| compound | symmetry | system | functional | theoretical lowest direct bandgap [eV] | experiment |
|---|---|---|---|---|---|
| zinc-blende ZnS | No. 216 | +2% (001) biaxial strain, out-of-plane dimension fixed | PBE | 1.794 | unstrained ZnS (zincblende, F-43m): band gap = 3.7 eV (300 K) |
| orthorhombic SiO2 (silicon dioxide) | No. 33 | +1.6% strain along [001], no Poisson relaxation | LAK | 5.956 | unstrained SiO2 (P42/mnm): optical gap = 8.75 eV (single crystal, 290 K, optical absorption threshold) |
| orthorhombic ordered Mg0.25Zn0.75O | No. 38 | - | SCAN | 1.681 | Mg0.25Zn0.75O (alloy, P63mc): band gap = 3.83 eV (film, optical absorption) |
| zinc-blende CdSe | F-43m | - | PBE | 0.704 | band gap = 1.7 eV (sphalerite, 300 K, direct) |